| Compound | Space group | Theory | Remark | Highest Γ-point phonon frequency [cm⁻¹] | experiment |
|---|---|---|---|---|---|
| chalcopyrite GaAgS2 | I-42d, #122 | PET-OMAD, harmonic, on a structure that the potential relaxed and DFT didn't | without LO-TO splitting | 349 | highest zone-centre phonon = 368.3 cm⁻¹ (E(TO) mode) |
| o-MnTbO3 | - | HSE | without LO-TO splitting | 678 | highest zone-centre phonon = 612.2 cm⁻¹ (powder, polarized micro-Raman at room temperature) |
| WAg2O4 | Pnn2, #34 | r2SCAN+D3 | without LO-TO splitting | 892 | WAg2O4 (Fd-3m): highest zone-centre phonon = 912 cm⁻¹ (powder, micro-Raman) |
| geikielite (TiMgO3) | - | vdW-DF2 | without LO-TO splitting | 677 | highest zone-centre phonon = 714 cm⁻¹ (powder, 293 K, Raman spectroscopy) |
| zinc blende CdTe | F-43m, #216 | HSE | without LO-TO splitting | 135 | highest zone-centre phonon = 141 cm⁻¹ (Raman scattering) |
| TiS3 | P2_1/m, #11 | revTPSS | it relaxed far from the starting structure; without LO-TO splitting | 552 | highest zone-centre phonon = 562 cm⁻¹ (298 K, Ag mode, Raman) |
| calomel (HgCl) | - | vdW-DF2 | without LO-TO splitting | 233 | highest zone-centre phonon = 270 cm⁻¹ (A1g symmetric Hg-Cl stretch, Raman) |
| NaCl-type LiH | - | HSE06+D3 | without LO-TO splitting | 717 | highest zone-centre phonon = 592.4 cm⁻¹ |
| C | Fd-3m, #227 | r2SCAN+D4 | without LO-TO splitting | 1330 | highest zone-centre phonon = 1332 cm⁻¹ (diamond, single crystal, Raman) |
| SnZnCu2Se4 | I-42m, #121 | revPBE+D3 | without LO-TO splitting | 235 | SnZnCu2Se4 (I-4): highest zone-centre phonon = 236 cm⁻¹ (powder, Raman) |
| frankdicksonite (BaF2) | - | optB86b-vdW | without LO-TO splitting | 243 | highest zone-centre phonon = 240.9 cm⁻¹ (fluorite, single crystal, 300 K, Raman spectroscopy) |
| 1T-ZrSe2 | - | r2SCAN0 | without LO-TO splitting | 263 | - |
| CsCl-type CsBr | Pm-3m | AM05 | without LO-TO splitting | 55 | highest zone-centre phonon = 76.39 cm⁻¹ (measured phonon dispersion) |
| K3GdF6 | P21/c | DFT-LDA | without LO-TO splitting | 475 | - |
| Cs2AgBiBr6 | Fm-3m | optB88-vdW | without LO-TO splitting | 174 | highest zone-centre phonon = 175 cm⁻¹ (single crystal, Raman spectroscopy at 532 nm) |
| CsCl-type TlCl | - | BLYP | negative for an imaginary frequency, so the structure is unstable in this method; without LO-TO splitting | -38 | zone-centre TO phonon = 63 cm⁻¹ (infrared reflectivity oscillator fit) |
| Mg2Si | Fm-3m, #225 | PBE0 | without LO-TO splitting | 283 | highest zone-centre phonon = 266.9 cm⁻¹ (300 K, infrared-active TO mode) |
| AlB2-type MgB2 | P6/mmm, #191 | GGA-PBE | without LO-TO splitting | 686 | - |
| SiP2O7 | Pa-3, #205 | HSE06+D3 | without LO-TO splitting | 1392 | highest zone-centre phonon = 1234 cm⁻¹ (cubic, polycrystal, Ag mode, Raman spectroscopy) |
| rock-salt YbS | Fm-3m | r2SCAN0 | without LO-TO splitting | 193 | zone-centre TO phonon = 199 cm⁻¹ (IR) |
| spinel Cr2HgS4 | - | LAK | without LO-TO splitting | 373 | - |
| orthorhombic YFeO3 | Pnma | PBE+D3 | without LO-TO splitting | 556 | - |
| scheelite-type MoSrO4 | I4_1/a, #88 | SCAN | without LO-TO splitting | 904 | highest zone-centre phonon = 887 cm⁻¹ (powder, Raman) |
| ZrS3 | P21/m | r2SCANh | without LO-TO splitting | 555 | highest zone-centre phonon = 527 cm⁻¹ (298 K, Ag mode, Raman) |